DFT results

ordered Zn$_{0.25}$Cd$_{0.25}$Hg$_{0.5}$S$_{0.5}$Te$_{0.5}$ [P3m1], -1% biaxial strain in the (0001) plane / LDA / cell length a: 4.206 Å / unit-cell parameter c: 28.14 Å / volumetric mass density: 6.918 g/cm^3 / mean nearest-neighbour (NN) spacing: 2.497 Å / minimum first-shell coordination distance d$_{min}$ of S: 2.293 Å / longest S–X distance (X = first-shell neighbor): 2.568 Å
trigonal FOY, +1.2% biaxial strain in the (0001) plane / PBEsol / cell length a: 3.806 Å / unit-cell parameter c: 18.53 Å / volumetric mass density: 5.311 g/cm^3 / mean nearest-neighbour (NN) spacing: 2.284 Å / minimum first-shell coordination distance d$_{min}$ of F: 2.388 Å / longest F–X distance (X = first-shell neighbor): 2.693 Å; vs lab value: unstrained FOY (R-3m): a = 3.82, c = 18.97 Å; unstrained FOY (rhombohedral, R-3m): density = 5.23 g/cm³ (powder, X-ray density, X-ray diffraction)
ordered Ga$_{0.5}$Al$_{0.5}$Sb [Pm] / PBEsol / cell length a: 7.507 Å / cell length b: 4.356 Å / unit-cell parameter c: 10.62 Å / volumetric mass density: 4.880 g/cm^3 / mean nearest-neighbour (NN) spacing: 2.653 Å / conventional unit-cell parameter β: 90.15 degrees
NaCuO2 [Cmcm] / r2SCAN / cell length a: 3.558 Å / cell length b: 10.82 Å / unit-cell parameter c: 5.340 Å / volumetric mass density: 3.830 g/cm^3 / mean nearest-neighbour (NN) spacing: 1.947 Å / d$_{min}$(Cu–any atom): 1.822 Å
B1 CdTe / PBEsol / cell length a: 5.985 Å / volumetric mass density: 7.436 g/cm^3 / mean nearest-neighbour (NN) spacing: 2.993 Å / d$_{min}$(Cd–any atom): 2.993 Å; vs lab value: CdTe (F-43m): density = 5.9 g/cm³ (298 K)
Al$_2$C$_3$Ti$_5$ MAX phase / PBE / cell length a: 3.075 Å / unit-cell parameter c: 48.57 Å / volumetric mass density: 4.125 g/cm^3 / mean nearest-neighbour (NN) spacing: 2.262 Å; vs lab value: a = 3.064, c = 48.23 Å (powder, X-ray diffraction)
wurtzite MgSe [P63mc] / PBEsol / cell length a: 4.220 Å / unit-cell parameter c: 6.782 Å / volumetric mass density: 3.279 g/cm^3 / mean nearest-neighbour (NN) spacing: 2.569 Å; vs lab value: a = 4.145, c = 6.723 Å (hexagonal); MgSe (rock salt, Fm-3m): density = 4.2 g/cm³
rutile FeF2 [P42/mnm], +1% biaxial strain in the (001) plane / r2SCAN / cell length a: 4.693 Å / unit-cell parameter c: 3.295 Å / volumetric mass density: 4.293 g/cm^3 / minimum first-shell coordination distance d$_{min}$ of Fe: 1.986 Å / longest Fe–X distance (X = first-shell neighbor): 2.120 Å / strain along the (001) plane normal: -1.042 %; vs lab value: unstrained FeF2 (rutile type, P42/mnm): a = 4.67, c = 3.3 Å; unstrained FeF2 (rutile, P42/mnm): density = 4.28 g/cm³
O$_9$PbSr$_2$Zr$_3$ [P4/mmm], at 4 GPa / PBE / cell length a: 4.144 Å / unit-cell parameter c: 12.44 Å / volumetric mass density: 6.221 g/cm^3 / mean nearest-neighbour (NN) spacing: 2.238 Å / mean Zr-site bond distance (CN = 6): 2.072 Å
HfZrTi2Nb2N6 [P3m1], +2.4% biaxial strain in the (0001) plane / PBEsol / cell length a: 3.164 Å / unit-cell parameter c: 29.67 Å / volumetric mass density: 8.203 g/cm^3 / mean nearest-neighbour (NN) spacing: 2.187 Å / minimum first-shell coordination distance d$_{min}$ of Ti: 2.123 Å / longest Ti–X distance (X = first-shell neighbor): 2.213 Å
monoclinic AlNbO$_4$, -0.5% uniaxial strain along [001] / PBEsol / cell length a: 12.17 Å / cell length b: 3.773 Å / unit-cell parameter c: 6.442 Å / volumetric mass density: 4.331 g/cm^3 / mean nearest-neighbour (NN) spacing: 1.861 Å / minimum first-shell coordination distance d$_{min}$ of O: 1.794 Å; vs lab value: AlNbO4 (C2/m): a = 12.156, b = 3.735, c = 6.489 Å (X-ray powder diffraction, on the paper's own axes)
Rh2Se3 [R-3c], at 1.5 GPa / r2SCAN / cell length a: 6.283 Å / unit-cell parameter c: 16.49 Å / volumetric mass density: 7.823 g/cm^3 / mean nearest-neighbour (NN) spacing: 2.462 Å / mean Se-site bond distance (CN = 4): 2.486 Å
Pt$_4$Si$_3$Ti [Pm] / PBEsol / cell length a: 5.747 Å / cell length b: 3.675 Å / unit-cell parameter c: 5.842 Å / volumetric mass density: 12.31 g/cm^3 / mean nearest-neighbour (NN) spacing: 2.412 Å / conventional unit-cell parameter β: 93.93 degrees
ordered Ge$_{0.75}$Si$_{0.25}$ [P$\bar{4}$m2] / PBE / cell length a: 4.022 Å / unit-cell parameter c: 5.683 Å / volumetric mass density: 4.443 g/cm^3 / mean nearest-neighbour (NN) spacing: 2.452 Å / minimum first-shell coordination distance d$_{min}$ of Ge: 2.442 Å / longest Ge–X distance (X = first-shell neighbor): 2.483 Å
Al$_9$Fe$_3$Y [C2/m] / PBE / cell length a: 5.042 Å / cell length b: 12.50 Å / unit-cell parameter c: 6.684 Å / conventional unit-cell parameter β: 111.4 degrees
TiVCu3In3 [P4mm] / PBEsol / cell length a: 4.244 Å / unit-cell parameter c: 7.082 Å / volumetric mass density: 8.251 g/cm^3 / mean nearest-neighbour (NN) spacing: 2.631 Å